## LiI [R3̄, #148]
HSE06 hybrid DFT results
cell volume per atom: 44.3 Å3/atom
measured: LiI (Fm-3m): volume = 27.00 Å³/atom (diffraction)

## Pb₂MnWO₆ [R3m, #160]
r²SCAN+U results
net magnetization: 0.00 μ_B/atom

## CaY₂ZrO₆ [R3, #146]
the RPA on formation and cohesion (on PBEsol's orbitals) results
remark: from hcp Zr
formation energy in the random phase approximation: -3.66 eV per atom

## KZn(BH₄)₃ [R3, #146]
r2SCAN meta-GGA results
QTAIM atomic charge q(H): -0.61 e

## Ca6Y2O9 [P-31m]
r2SCAN meta-GGA results
crystallographic density D_x: 3.78 g cm⁻³
formation energy ΔE_cp relative to the most competing phases: 62 meV/atom
atomization energy per atom: 6.07 eV per atom

## LaRuSn [Pnma, #62]
r2SCAN meta-GGA results
ΔH_f: -0.61 eV per atom

## KBeAuS2 [Cmme]
HSEsol results
ΔH_f: -0.92 eV per atom

## CaMg₄CdN₄ [P3̄m1, #164]
HSE06 hybrid DFT results
calculated minimum vertical gap between the valence and conduction bands: 2.33 eV

## Bi2MnFeO6 [Pm]
r²SCAN+U+rVV10 results
cell volume per atom: 13.1 Å3/atom

## ZnAl₂C₂ [R3̄m, #166]
r2SCAN meta-GGA results
cell volume per atom: 12.9 Å3/atom

## NaAuBi [P4/nmm, #129]
r2SCAN meta-GGA results
ΔH_f: -0.24 eV per atom

## defect chalcopyrite ZnAl₂Se₄
HSE06 hybrid DFT results
calculated minimum vertical gap between the valence and conduction bands: 3.30 eV
measured: band gap = 3.52 eV (at 13 K, by optical spectroscopy, on a single crystal)

## CsAlCl₄ [I4̄, #82]
r²SCAN+rVV10 results
ν of the most intense IR absorption: 491 1/cm
IR intensity of the strongest mode: 594 km/mol per formula unit
summed intensity of all IR-active modes per unit volume: 5.72 km/mol per Å³
highest Γ-point phonon frequency without LO–TO splitting: 491 1/cm
measured: CsAlCl4 (Pnma): highest zone-centre phonon = 503 cm⁻¹ (Raman)

## K3Mn2Sb3O12 [P1]
r²SCAN+U results
net magnetization: 0.00 μ_B/atom

## CsTlF2 [R-3m]
r²SCAN+rVV10 results
cell volume per atom: 23.5 Å3/atom

## CuNb₂S₄ [R3m, #160]
r2SCAN meta-GGA results
calculated band gap E_g: 0.00 eV

## YbSO₄ [P6₄22, #181]
DFT (PBE) results
cell volume per atom: 15.8 Å3/atom

## RbV₂HSe₂ [P4/mmm, #123]
r2SCAN meta-GGA results
formation energy ΔE_cp relative to the most competing phases: -92 meV/atom

## CsCuTe4 [P212121]
r²SCAN+rVV10 results
ΔH_f: -0.38 eV per atom

## Cs2TlBr3 [P-3m1]
DFT (PBE) results
crystallographic density D_x: 5.00 g cm⁻³
formation energy ΔE_cp relative to the most competing phases: 57 meV/atom
atomization energy per atom: 2.71 eV per atom

## KNaTa₂O₆ [R3, #146]
r2SCAN meta-GGA results
net magnetization: 0.00 μ_B/atom

## Fr2Rb2V3F10 [C2/m]
r²SCAN+U results
net magnetization: 0.00 μ_B/atom

## Gd4PdSb4 [R3m]
r2SCAN meta-GGA results
ΔH_f: -1.28 eV per atom

## FeZrCl₆ [C2/c, #15]
r²SCAN+U+rVV10 results
crystallographic density D_x: 2.98 g cm⁻³
formation energy ΔE_cp relative to the most competing phases: -4 meV/atom

## NaReN₂ [P6̄m2, #187]
r2SCAN meta-GGA results
ΔH_f: -0.48 eV per atom

## BaPbHgF₆ [P6̄, #174]
r2SCAN meta-GGA results
crystallographic density D_x: 8.05 g cm⁻³
formation energy ΔE_cp relative to the most competing phases: 34 meV/atom
atomization energy per atom: 3.93 eV per atom

## Gd₃Pd₂P₄ [R3̄m, #166]
r2SCAN meta-GGA results
crystallographic density D_x: 7.30 g cm⁻³
formation energy ΔE_cp relative to the most competing phases: 11 meV/atom
atomization energy per atom: 5.11 eV per atom
electronic DOS g(E_F): 0.19 per eV per atom

## CsPd₂Hg₃ [P6/mmm, #191]
DFT (PBEsol) results
cell volume per atom: 24.8 Å3/atom

## CaO·H₂O [Pmmn, #59]
DFT (PBE) results
cell volume per atom: 10.0 Å3/atom
measured: CaH2O2 (P-3m1): volume = 10.96 Å³/atom (diffraction)

## Cs₂KCd₃P₃ [P4/nmm, #129]
HSE06 hybrid DFT results
calculated minimum vertical gap between the valence and conduction bands: 1.02 eV

## RbBrO₃ [R3m, #160]
G0W0 with the Bethe-Salpeter equation (from r²SCAN) results
calculated optical band gap (G0W0-BSE): 5.42 eV
lowest direct exciton energy (G0W0+BSE): 5.42 eV
calculated binding energy of the exciton associated with the optical gap: 1.60 eV

## Li₃Fe₂O₆ [Fdd2, #43]
r²SCAN+U results
largest atom-resolved magnetic moment: 3.26 μ_B
net magnetization: 0.00 T
magnetic energy difference ΔE = E_other − E_FM (lowest-energy other order): -25 meV per magnetic atom